Computed values

Compound; Symmetry; System; Functional; Result; lab value
NaYCl₄; P2/c; -; HSE; calculated band gap 6.04 eV; -
orthorhombic MgSiN₂; Pna2₁; -; GW (G0W0@r²SCAN); calculated band gap 6.28 eV; band gap 5.6 eV (wurtzite-type superstructure, orthorhombic, powder, X-ray absorption and emission spectroscopy)
tungstenite (WS₂); P6₃/mmc; carriers: holes; a calculation of masses (PBEsol's bands fitted to HSE06's, with spin-orbit coupling); "assured complexity factor of the holes in HSE06 1; least vertical distance from the holes' band to the next, near its edge, in HSE06 0.69 eV"; -
LaAl₂Ge₂; P-3m1; -; phonons alone in PBEsol, at 300 K; mean free path of electrons at 300 K 8.3 nm; -
KTlBi₂S₄; P2/m; -; HSE; calculated least direct gap 1.06 eV; -
BaCaRh₂H₆; Fm-3m; -; r²SCAN; phonon-limited resistivity at 300 K 5.6 μΩ cm; -
Sb₂Te₃; C2/m; -; optB86b-vdW; net moment 0.00 μB/atom; -
ordered Ga₀.₇₅Al₀.₂₅S; P2₁/m; -; r²SCAN, averaged at 300 K; mean hole mass 0.76 mₑ; -
γ-Cu₃Sn; Fm-3m; -; r²SCAN, from the optical spectrum; plasma energy of the free electrons 7.85 eV; -
calcite-type AlBO₃; R-3c; -; GGA-PBEsol; energy of formation -2.79 eV/atom; -
Zr₂In₂Pb₅C; R-3m; -; r²SCAN; "share of sunlight that a flat surface absorbs 26 %; plasmonic quality −ε1/ε2 at 532 nm 0.55; reflectance at 532 nm 68 %; transmittance of daylight through a film 10 nm thick 15 %"; -
AgHg₂AsI₂; I-42d; -; r²SCAN+rVV10; calculated band gap 0.32 eV; -
YPaS2; R-3m; -; r²SCAN; net moment 0.15 μB/atom; -
Tl₂TeCl₆; Fm-3m; -; r²SCAN+rVV10; "density-of-states mass of the electrons 1.40 mₑ; electron mass in the lightest direction 0.54 mₑ; electron mass in the heaviest direction 0.54 mₑ; electrons' distance to the next band at their edge 1.22 eV; density-of-states mass of the holes 9.62 mₑ; hole mass in the lightest direction 2.85 mₑ"; -
BaSi₂; R-3m; -; r²SCAN+rVV10; energy of formation -0.23 eV/atom; BaSi2 (Pnma): formation enthalpy -36.6 kcal/mol (298 K)
RbBiMo₂O₈; Pccm; -; r²SCAN+rVV10; volume 15.5 Å³/atom; -
ZnAl₃ZrN₅; R3m; -; r²SCAN+rVV10; energy of formation -1.44 eV/atom; -
Li2SO4; Fddd; -; GGA-PBEsol; "electronic permittivity 2.56; lowest optical vibration at Γ -125 cm⁻¹; highest vibration at Γ, with the longitudinal shift 1195 cm⁻¹"; -
Sr4Ti5P2O9; P4/mbm; -; r²SCAN; energy of formation -2.90 eV/atom; -
SrIn₂Pb₂; I4/mmm; -; GGA-PBEsol; net moment 0.00 μB/atom; -
Th₂PON; I-4m2; -; HSE; calculated band gap 1.42 eV; -
PdAg₂Cd; I4/mmm; -; GGA-PBEsol; "phonon-limited resistivity at 300 K along the best direction 2.70 μΩ cm; ratio of the highest to the lowest resistivity by direction 1.05; phonon-limited resistivity at 77 K by Ziman's formula 0.54 μΩ cm; rise of the phonon-limited resistivity with temperature at 300 K 0.35 % per K; Drude lifetime of the electrons at 300 K 27.6 fs; plasma energy in PBEsol 7.97 eV"; -
Zr₂PTe₂; P-3m1; -; optB86b-vdW; net moment 0.00 μB/atom; -
KYGe₄; R-3m; -; GGA-PBEsol; phonon-limited resistivity at 300 K 48.5 μΩ cm; -